Compound & Space group & System & Functional & Remark & Result & lab value \\
\hline
Hf1 S2 & - & nanosheet & PBE & - & average two-dimensional elastic modulus E$_{2D}$ 78.07 N/m & - \\
ordered Sb$_2$S$_{1.5}$Te$_{1.5}$ & - & nanosheet & LAK & doubtful & EA 4.90 eV & - \\
Hf1 Mo2 Ta1 & P4/mmm & - & PET-OMAD-S (machine-learned potential) & - & E$_f$ -0.07 eV atom⁻¹ & - \\
Ag2 In1 Sn1 & P4/mmm & +1% biaxial strain in the (001) plane & PET-MAD-S 1.6 (machine-learned potential) & - & E$_{strain}$ 1.269 meV atom⁻¹; mean in-plane stress (negative in compression) 0.935 GPa & - \\
Ge6 Nb1 Si4 Sn1 & C222 & - & SevenNet-l3i5 (machine-learned potential) & - & bulk modulus 66 GPa & - \\
Ba1 O6 Pb1 Zr2 & Amm2 & +4.5% biaxial strain in the (001) plane & AM05 & doubtful & hole effective mass m$_h$* harmonically averaged over directions 1.443 m_0 & - \\
Au1 Cu3 O1 S1 & R3m & on the lattice of AgCu3OS & MACE-MPA-0 (machine-learned potential) & doubtful: it relaxed to a cell whose proportions differ from the given one's by over 8% & bulk modulus 47 GPa & - \\
O4 Sn3 Zn1 & P4mm & on the lattice of CdSn3O4 & LDA & - & hole effective mass m$_h$* harmonically averaged over directions 1.133 m_0 & - \\
Ge2Sb2Se2Te3 & Cm & +1.5% biaxial strain in the (001) plane & PBEsol & doubtful: the gap is so narrow that the bands may be crossed or inverted & calculated direct band gap 0.240 eV & - \\
Li2 O6 Sn1 W1 & R3 & - & PBEsol & - & cell volume per atom 10.4 Å³ per atom & - \\
Cl3 P1 Sc2 & P4/mmm & +1.5% uniaxial strain along [110] & PW91 & - & DOS near E$_F$ (about ±0.2 eV) 0.365 states/eV per atom; E$_{strain}$ 1.612 meV atom⁻¹; uniaxial tensile stress (negative in compression) 1.434 GPa & - \\
alpha-Si$_3$N$_4$ & P31c & +1% biaxial strain in the (0001) plane & PBEsol & - & calculated direct band gap 4.407 eV & unstrained Si3N4 (P31c): optical gap 5.6 eV (powder, diffuse reflectance edge) \\
Li2 Se1 & Fm-3m & - & LDA & - & E$_f$ -1.31 eV atom⁻¹ & formation enthalpy -1.471 eV/atom (298.15 K, bomb calorimetry) \\
In1 O4 P1 & P3$_1$21 & +3% shear strain between [1-100] and [11-20] & PBEsol & doubtful & hole effective mass m$_h$* harmonically averaged over directions 3.340 m_0 & - \\
Mg2CdZnO4 & P4/mmm & - & PBE & - & lowest zone-centre optic mode frequency (negative when imaginary) 104.5 1/cm & - \\
Hg1 Pb1 Se1 Te1 & P3m1 & - & GLLB-SC & - & conduction-band effective mass 0.20 m_0 & - \\
eta2-AlCu & C2/m & +3% biaxial strain in the (001) plane, other dimensions held & r2SCAN & - & average nearest-neighbour interatomic distance 2.486 Å; distance from aluminum to the closest atom in its first coordination shell 2.428 Å; d$_{max}$ from Al to its first coordination shell 3.112 Å & - \\
Ge4 Pb3 Si1 & P3m1 & - & r2SCAN+SOC & - & DOS near E$_F$ (about ±0.2 eV) 0.318 states/eV per atom & - \\
WC-type TaC & P-6m2 & - & PBEsol & - & cell volume per atom 11.3 Å³ per atom & TaC (Fm-3m): volume 11.04 Å³/atom (diffraction) \\
ZrSi3C4 & P3m1 & - & HSE06@PBE & - & calculated bandgap energy 1.59 eV & - \\
Ag3Cu3Sn2 & Pm & +2% uniaxial strain along [001] & PET-OMat-S (machine-learned potential) & - & E$_{strain}$ 0.530 meV atom⁻¹; uniaxial tensile stress (negative in compression) 0.410 GPa & - \\
Ge1 O4 Zr1 & Cmmm & - & PBEsol & - & cell volume per atom 11.1 Å³ per atom & Ge1 O4 Zr1 (I41/a): volume 10.41 Å³/atom (diffraction) \\
D03 Fe$_3$Ga & Fm-3m & no spin & PBEsol & - & cell volume per atom 10.8 Å³ per atom & Fe3Ga (Pm-3m): volume 12.67 Å³/atom (diffraction) \\
Th3Si2 & P4/mbm & - & r2SCAN & - & E$_f$ -0.69 eV atom⁻¹ & formation enthalpy -279.6 kJ/mol (298 K) \\
Cu2 Mg3 O5 & I4/mmm & - & PBEsol+U & - & DOS near E$_F$ (about ±0.2 eV) 0.251 states/eV per atom & - \\
HgMg3S3Se & P3m1 & - & GLLB-SC & - & calculated direct band gap 2.551 eV & - \\
ordered GaAs$_{0.75}$P$_{0.25}$ & P-43m & - & PBEsol & - & cell volume per atom 22.0 Å³ per atom & - \\
Cd1 Ge1 Sb2 Te5 & P3m1 & +2% biaxial strain in the (0001) plane, other dimensions held & rev-vdW-DF2 & - & E$_{strain}$ 7.190 meV atom⁻¹; mean in-plane stress (negative in compression) 1.832 GPa & - \\
ferroelectric LiNbO$_3$ & - & -1% uniaxial strain along [1-100] & LDA & doubtful & conduction-band effective mass 1.12 m_0 & - \\
Ta5HfC6 & P-3m1 & - & PET-MAD-S 1.6 (machine-learned potential) & - & bulk modulus 252 GPa & - \\
ordered Sc$_{0.75}$In$_{0.25}$N & R-3m & -0.75% uniaxial strain along [1-100] & PBE & - & calculated direct band gap 1.620 eV & - \\
Hf4ZrCN4 & R3m & +1% biaxial strain in the (0001) plane & PBE & - & out-of-plane strain ε$_⊥$ for the (0001) orientation -0.753 % & - \\